First-principles data

Formula	Symmetry	System	expt.	Method	Remark	Result
tetragonal Co₈In	I4/mmm	-	-	MACE-MPA-0 (machine-learned potential)	-	lowest optical phonon at the zone centre (negative if imaginary) 104.8 cm⁻¹
La3GaSi	P21/m	(010) surface, 4.9 Å film	-	r2SCAN	doubtful: it includes the strain energy of another functional's geometry	surface energy 0.9 J/m²
monoclinic ZnC₄H₄O₄	C2	nitrogen at the carbon position (3-fold site), on 1 of 16 sublattice sites	-	r2SCAN	-	net spin moment of the cell 1 μB; largest spin moment on one atom 0.340 μB
ε-indium monoselenide	-	tin at the selenium position (site 1 of 2), on 1 of 16 sublattice sites	-	rVV10	doubtful: the moment doesn't fit the electron count, so bands are partly filled on this k-mesh	net spin moment of the cell 1.556 μB; largest spin moment on one atom 0.307 μB
orthorhombic InAl₂NP₂	Imm2	tin at the indium position, on 1 of 5 sublattice sites	-	PBEsol	doubtful	net spin moment of the cell 0.407 μB; largest spin moment on one atom 0.044 μB
PdBiAs	P213	-	-	SCAN+rVV10	doubtful: it includes the strain energy of another functional's geometry	formation energy -0.3 eV per atom
tetragonal La₅GaSe₄(100) slab	I4/m	film 9.6 angstroms in thickness	-	r2SCAN	-	density of states within about 0.2 eV of the Fermi level 0.531 states/eV per atom
orthorhombic Sr₂Bi₃(001) slab	Pnna	film 9.9 angstroms in thickness	-	r2SCAN+rVV10	doubtful: it includes the strain energy of another functional's geometry	surface energy 0.8 J/m²
monoclinic Au₅Zn₂Al₂(110) slab	C2/m	film 8.2 angstroms in thickness	-	r2SCAN+SOC	-	density of states within about 0.2 eV of the Fermi level 0.304 states/eV per atom
hexagonal lithium iodate(10-10) slab	-	film 18.7 angstroms in thickness	-	PBEsol	-	surface energy 0.5 J/m²
Sn3PtS7Se	Cm	N substituting for S (site 4 of 5), 1 in 14	-	DD-r2SCANH	-	calculated widest gap near the Fermi level 1.849 eV; calculated gap between filled and empty levels 1.849 eV; net spin moment of the cell 1 μB; largest spin moment on one atom 0.751 μB
Ga4SiGeSe2	I-4	-	-	MACE-MPA-0 (machine-learned potential)	-	formation energy -0.2 eV per atom
tetragonal Zr₅Fe₂Pd	I4/mcm	-	-	AM05	-	density of states within about 0.4 eV of the Fermi level 1.000 states/eV per atom
V2O5	P-1	Lu substituting for V (5-fold site), 1 in 8	undoped V2O5 (Pmmn): band gap = 2.06 eV (powder, diffuse reflectance)	HSE06	doubtful	calculated widest gap near the Fermi level 1.606 eV
monoclinic Sr₂Ga₂Ge	C2/m	-	-	r2SCAN	-	density of states within about 0.2 eV of the Fermi level 0.310 states/eV per atom
hexagonal Al₂PAs	P-6m2	-	-	r2SCAN	-	volume 17 Å³ per atom
tetragonal Sc₄AgZn(110) slab	P4/mmm	film 9.2 angstroms in thickness	-	PET-OMat-S (machine-learned potential)	-	surface energy 1.0 J/m²
rhombohedral Rh₃Co₄	R3m	ruthenium at the cobalt position (site 3 of 4), 25% Ru doping	-	PBEsol	-	density of states within about 0.4 eV of the Fermi level 1.420 states/eV per atom; spin polarisation near the Fermi level -11.14 %; largest spin moment on one atom 1.700 μB
Pt2Cu5	C2/c	-	-	HSE06	doubtful: it includes the strain energy of another functional's geometry	formation energy -0.1 eV per atom
trigonal HfPt₄Se₉Te	P3m1	neutral missing platinum atom (site 2 of 4), 45-atom host supercell	-	rev-vdW-DF2	-	density of states within about 0.4 eV of the Fermi level 0.302 states/eV per atom
monoclinic Pb₄S₃Se	P2/m	neutral missing selenium atom, supercell size: 32 atoms, reference: pure elements	-	MACE-MPA-0 (machine-learned potential)	doubtful: it includes the strain energy of another functional's geometry	formation energy 1.9 eV
rhombohedral InGaAl₅P₇	R3m	neutral missing aluminum atom (site 2 of 5), supercell size: 42 atoms, reference: pure elements	-	r2SCAN+D3(BJ)-ATM	doubtful: it includes the strain energy of another functional's geometry	formation energy 3.9 eV
trigonal KCdSbCl₆(11-20) slab	P312	film 13.7 angstroms in thickness	-	PBEsol	-	surface energy 0.1 J/m²
cattierite (cobalt disulfide)	-	neutral cobalt antisite on the sulfur site, 24-atom supercell, Co-rich conditions	-	SevenNet-l3i5 (machine-learned potential)	-	formation energy 1.0 eV
Ba8AgAs5	I-4	Ge substituting for As (site 1 of 2), 5% Ge	-	r2SCAN	-	net spin moment of the cell 1 μB
Rh9Co2Zn	P4/mmm	neutral O interstitial, 48-atom cell	-	r2SCAN+rVV10	doubtful	net spin moment of the cell 32.16 μB
KNaCd2Sb2	P-3m1	(11-20) surface, 7.2 Å film	-	PBEsol	-	work function 3.9 eV
triclinic Mg₄Si₄SeO₁₁	P1	middle impurity pair	-	MS-B86bl	doubtful: it includes the strain energy of another functional's geometry	interaction energy of the pair (negative for attraction) -3.963 eV
tetragonal MnFe₇(100) slab	I4/mmm	film 5.9 angstroms in thickness	-	HSE06	-	net magnetic moment 3.0 μB per atom
orthorhombic WMoSSe₃	Pmc2₁	-	-	MACE-MPA-0+D3(BJ) (machine-learned potential)	-	bulk modulus 55 GPa
trigonal Rb₃ErP₂O₈	P-3m1	cesium at the rubidium position (12-fold site), 16.7% Cs doping	-	r2SCAN	-	calculated gap between filled and empty levels 2.937 eV
Ru7CuAl6	P4/mmm	-	-	PBEsol	-	density of states within about 0.4 eV of the Fermi level 0.886 states/eV per atom; shear modulus (Hill average) 111.9 GPa; Young's modulus (Hill average) 287.7 GPa; elastic constant C11 327.0 GPa; elastic constant C12 167.7 GPa; elastic constant C13 172.6 GPa